{"formula": "NbAl5", "sg": "Cm, no. 8", "xc": "DFT (LDA)", "volume [Å³/atom]": 15.8}
{"formula": "BaAgZn2", "sg": "R3m, no. 160", "xc": "PET-OMAD-S (machine-learned potential)", "shear modulus (Hill average) [GPa]": 14.68, "Young's modulus (Hill average) [GPa]": 39.40, "elastic constant C11 [GPa]": 83.62, "elastic constant C12 [GPa]": 40.39, "elastic constant C13 [GPa]": 20.02, "elastic constant C33 [GPa]": 59.36}
{"formula": "LaIn2BiTe4", "sg": "P2/m", "xc": "BEEF-vdW", "bulk modulus [GPa]": 25}
{"formula": "BiNbO4", "sg": "C2/c, no. 15", "case": "+1% equibiaxial strain in (001)", "experiment": "unstrained BiNbO4 (Pnna): highest zone-centre phonon 894 cm⁻¹ (powder, Raman scattering at room temperature)", "xc": "MACE-MPA-0 (machine-learned potential)", "remark": "without LO-TO splitting", "highest zone-center phonon [cm-1]": 715}
{"formula": "Hf3Ge", "sg": "Pm-3m, no. 221", "experiment": "Hf3Ge (P42/n): resistivity 150 μΩ cm (polycrystal, 293 K, four-probe)", "xc": "DFT (PBEsol)", "resistivity at 300 K [μΩ cm]": 36.3}
{"formula": "PdAu2Zn2", "sg": "R-3m, no. 166", "xc": "DFT (r2SCAN)", "volume [Å³/atom]": 15.5}
{"formula": "ordered Ga0.75Al0.25Sb", "sg": "Amm2, no. 38", "case": "ε = +2.4% along [001], all other strain components zero", "xc": "hybrid DFT (HSE06)", "calculated band gap [eV]": 0.68}
{"formula": "Mn2Co3Al", "sg": "Cmmm, no. 65", "xc": "hybrid DFT (HSE06)", "remark": "doubtful", "formation energy [eV/atom]": -0.20}
{"formula": "In6NP2As3", "sg": "P3m1, no. 156", "case": "-2% equibiaxial strain in (0001)", "xc": "r2SCAN+D3(BJ)-ATM", "energy relative to the unstrained cell [meV/atom]": 8.717, "mean in-plane stress, positive in tension [GPa]": -2.863}
{"formula": "MgBe4SSe4", "sg": "I-4m2, no. 119", "xc": "hybrid DFT (HSE06)", "lowest optical phonon at the zone centre (negative if imaginary) [cm⁻¹]": 64.48}
{"formula": "RbCd4P2As", "sg": "R-3m, no. 166", "xc": "DFT (r2SCAN)", "lattice constant a [Å]": 4.408, "lattice constant c [Å]": 37.14, "density [g/cm³]": 5.357, "mean distance to the nearest neighbour [Å]": 2.727, "shortest distance from P to its first shell of neighbours [Å]": 2.581, "longest distance from P to its first shell of neighbours [Å]": 2.584}
{"formula": "Hf3TaN", "sg": "Pm-3m", "xc": "DFT (PBEsol)", "formation energy [eV/atom]": -0.77}
{"formula": "CrSbF6", "sg": "R-3, no. 148", "xc": "PBEsol0", "lowest optical phonon at the zone centre (negative if imaginary) [cm⁻¹]": 75.96}
{"formula": "ScGe2", "sg": "Cmcm, no. 63", "case": "uniaxially strained by +2.4% along [001]", "xc": "DFT (r2SCAN)", "remark": "without LO-TO splitting", "highest zone-center phonon [cm-1]": 263}
{"formula": "Mg2Sc2Rh3", "sg": "R-3m", "xc": "DFT (PBEsol)", "density of states within about 0.2 eV of the Fermi level [states/eV per atom]": 0.443, "shear modulus (Hill average) [GPa]": 40.29, "Young's modulus (Hill average) [GPa]": 106.7, "elastic constant C11 [GPa]": 168.7, "elastic constant C12 [GPa]": 79.77, "elastic constant C13 [GPa]": 67.32}
{"formula": "RbCsSc2Te4", "sg": "P-6m2, no. 187", "xc": "DFT (LDA)", "remark": "without LO-TO splitting", "highest zone-center phonon [cm-1]": 250}